Calculated properties

Ni₆AlAs (P4/mmm)
functional: GGA-PBEsol
wavenumber of the lowest-lying optical phonon at the Brillouin zone centre (negative if imaginary): 134.1 cm⁻¹

MgHgBeS₃ (Imm2), -1.5% isotropic strain within the (001) plane
functional: PET-OMAD-S (machine-learned potential)
wavenumber of the lowest-lying optical phonon at the Brillouin zone centre (negative if imaginary): 36.57 cm⁻¹

SrThCl6 (R-3)
functional: PET-MAD-S 1.6 (machine-learned potential)
wavenumber of the lowest-lying optical phonon at the Brillouin zone centre (negative if imaginary): 52.66 cm⁻¹

PdIn (Pm-3m), +1.5% uniaxial strain along [111]
functional: HSE
wavenumber of the lowest-lying optical phonon at the Brillouin zone centre (negative if imaginary): 125.3 cm⁻¹

ordered Si₀.₅Ge₀.₅ (P3m1)
functional: HSE
wavenumber of the lowest-lying optical phonon at the Brillouin zone centre (negative if imaginary): 61.93 cm⁻¹

V₂Ni₃ (I4/mmm)
functional: GGA-PBEsol
wavenumber of the lowest-lying optical phonon at the Brillouin zone centre (negative if imaginary): 128.6 cm⁻¹

TiPt₅P (P4/mmm), sheared by +1.5% between the [110] and [001] axes
functional: HSE
wavenumber of the lowest-lying optical phonon at the Brillouin zone centre (negative if imaginary): 71.20 cm⁻¹

sodium bismuth titanate (Imm2)
functional: GGA-PBEsol
wavenumber of the lowest-lying optical phonon at the Brillouin zone centre (negative if imaginary): -76.92 cm⁻¹
average ε∞: 7.299
n∞ (orientational average): 2.702
measured: Na0.5Bi0.5TiO3 (alloy, R3c): refractive index 2.346 (film, at 2066 nm, ellipsometry)